{"formula": "ZrCu2Al", "sg": "Fm-3m", "case": "on the lattice of ZrCu2Cd", "xc": "DFT-PBE", "elastic stiffness c44 [GPa]": 46.62, "Poisson's ratio from the Hill-averaged bulk and shear moduli": 0.327, "polycrystalline longitudinal sound velocity [km s⁻¹]": 4.706, "shear sound speed (polycrystalline) [km s⁻¹]": 2.388, "Debye temperature (elastic) [K]": 313.0}
{"formula": "orthorhombic ZrVTi₂Si₄", "sg": "Cmmm", "xc": "DFT-PBEsol", "mean atomic volume [Å3/atom]": 14.7}
{"formula": "orthorhombic ThGa", "sg": "Cmcm", "xc": "r2SCAN+SOC", "DOS within ~0.2 eV of EF [states/eV per atom]": 0.856, "Fermi-surface average of vF [10⁵ m/s]": 3.768}
{"formula": "Sn2WO5", "sg": "C2/m", "xc": "PET-MAD-S 1.6 (machine-learned potential)", "bulk modulus B [GPa]": 34}
{"formula": "monoclinic Be₃MgO₄", "sg": "Pm", "xc": "rSCAN", "calculated direct band gap [eV]": 6.365}
{"formula": "orthorhombic RuCoIrPtSi₈", "sg": "Pmm2", "case": "-2.4% isotropic strain within the (001) plane", "xc": "DFT-r2SCAN", "DOS within ~0.4 eV of EF [states/eV per atom]": 0.333, "total energy per atom referenced to zero strain [meV per atom]": 7.056, "direction-averaged in-plane stress σip (positive for tension) [GPa]": -2.583}
{"formula": "orthorhombic HfTi₂TaSi₄", "sg": "Pmmm", "case": "at a pressure of 8 GPa", "xc": "DFT-r2SCAN", "DOS within ~0.2 eV of EF [states/eV per atom]": 0.511}
{"formula": "trigonal IrRhNiAl₃", "sg": "P3m1", "xc": "DFT-PBEsol", "crystal density [g/cc]": 9.335, "average nearest-neighbor distance [Å]": 2.528, "a-axis lattice constant [Å]": 4.177, "cell parameter along the c axis [Å]": 5.118, "average nearest-neighbor distance at the 8-coordinate Rh site [Å]": 2.559}
{"formula": "cubic diamond (C)", "observed": "band gap = 5.47 eV (diamond)", "xc": "PBE0", "calculated bandgap energy [eV]": 6.04}
{"formula": "monoclinic MgHgZnO₃", "sg": "Cm", "case": "at a pressure of 8 GPa", "xc": "DFT-PBEsol", "mean atomic volume [Å3/atom]": 12.7}
{"formula": "rhombohedral PbSnCl₄", "sg": "R3̄m", "case": "-2.4% isotropic strain within the (112̄0) plane", "xc": "DFT (LDA)", "calculated bandgap energy [eV]": 2.73}
{"formula": "monoclinic MoReTe₄", "sg": "Cm", "xc": "PBE+D3(BJ)", "DOS within ~0.2 eV of EF [states/eV per atom]": 0.444}
{"formula": "CoCu", "sg": "Pmmn", "xc": "RPBE", "remark": "doubtful", "Fermi-surface average of vF [10⁵ m/s]": 3.077}
{"formula": "MgSnO2", "sg": "P4mm", "xc": "HSE06@PBE", "calculated bandgap energy [eV]": 2.29}
{"formula": "cubic TmFe₂In", "sg": "Fm3̄m", "xc": "DFT-PBE", "DOS within ~0.2 eV of EF [states/eV per atom]": 2.220, "Fermi-surface average of vF [10⁵ m/s]": 1.519, "near-EF spin polarization [%]": -74.65, "largest local spin magnetic moment μ_spin [μ_B]": 2.257}
{"formula": "monoclinic VPtSe₄", "sg": "P2/m", "xc": "revTPSS", "DOS within ~0.2 eV of EF [states/eV per atom]": 0.492, "near-EF spin polarization [%]": 57.53, "largest local spin magnetic moment μ_spin [μ_B]": 1.399}